Simulation summary

MACE-MPA-0 (machine-learned potential) gives Ag2LiScCl6 (Fm-3m, no. 225) (at 3 GPa) an average volume per atom of 22 Å3/atom. GGA-PBE predicts that barium titanate (Pm-3m, no. 221) has an average volume per atom of 13 Å3/atom. When BaTiO3 (Pm-3m) is measured, the volume is 12.86 Å³/atom (diffraction). PET-MAD-S 1.6 (machine-learned potential) predicts that Cu2CdWO4 (I4mm, no. 107) (at 16 GPa) has an average volume per atom of 11 Å3/atom. PET-OMat-S (machine-learned potential) gives In3P2As (I-4m2, no. 119) (under biaxial strain of +1.6% in the (100) plane) an average volume per atom of 28 Å3/atom. DFT-LDA predicts that PtNiSi2 (Pmn2_1, no. 31) (under biaxial strain of -1.6% in the (001) plane) has an average volume per atom of 13 Å3/atom. GGA-PBEsol gives KLiTa2O6 (R32) an average volume per atom of 12 Å3/atom. GGA-PBEsol gives NaTa3O8 (Pmmn, no. 59) (+1.2% strain applied along the [010] axis) an average volume per atom of 14 Å3/atom. Measurements on unstrained NaTa3O8 (Ibam) find a volume of 11.05 Å³/atom (diffraction). PBE+D3(BJ) gives InGa3Se4 (P3m1) (-1% biaxial strain in the (0001) plane) an average volume per atom of 25 Å3/atom. GGA-PBE predicts that ordered Ge1.5Sn1.5N4 (Pm, no. 6) has an average volume per atom of 15 Å3/atom. PBE+D3(BJ) predicts that In4AlGaSe3S3 (Cm, no. 8) has an average volume per atom of 24 Å3/atom. MACE-MPA-0+D3(BJ) (machine-learned potential) gives zirconium silicon sulfide (P4/nmm, no. 129) (under biaxial strain of +1.2% in the (001) plane) an average volume per atom of 17 Å3/atom. As measured, unstrained ZrSiS (P4/nmm) has a volume of 16.86 Å³/atom (diffraction). rev-vdW-DF2 gives Ga3NSb2 (Immm, no. 71) an average volume per atom of 20 Å3/atom.